MgLa₆Al [P4/mmm, no. 123], uniaxial strain ε = +1% along [001] by DFT (PBEsol) → volume 30.4 Å³ per atom
stannite-type Cu₂ZnSnS₄, uniaxial strain ε = -1.6% along [001] by DFT (r2SCAN) → volume 19.7 Å³ per atom [experiment: unstrained Cu2ZnSnS4 (I-4): volume 20.02 Å³/atom (293 K, diffraction)]
ScCu₂ [I4/mmm, no. 139] by DFT (PBE) → volume 15.3 Å³ per atom
TaVO₅ [I4mm, no. 107], at p = 4 GPa by DFT (r2SCAN) → volume 16.6 Å³ per atom [experiment: TaVO5 (Pnma) at ambient pressure: volume 16.19 Å³/atom (diffraction)]
Sr2HgB2O6 [R-3m] by MACE-MPA-0 (machine-learned potential) → volume 13.7 Å³ per atom
ordered W₀.₅Mo₀.₅Zn₆ [R-3m, no. 166], (0001) in-plane biaxial strain of -1.5% by PW91 → volume 15.7 Å³ per atom
h-TiAl₂, (001) in-plane biaxial strain of -1.5% by DFT (LDA) → volume 14.9 Å³ per atom [experiment: unstrained TiAl2 (Cmmm): volume 16.09 Å³/atom (diffraction)]
IrNiGe₂ [Pmn2₁, no. 31], (001) in-plane biaxial strain of +3% by DFT (PBE) → volume 15.4 Å³ per atom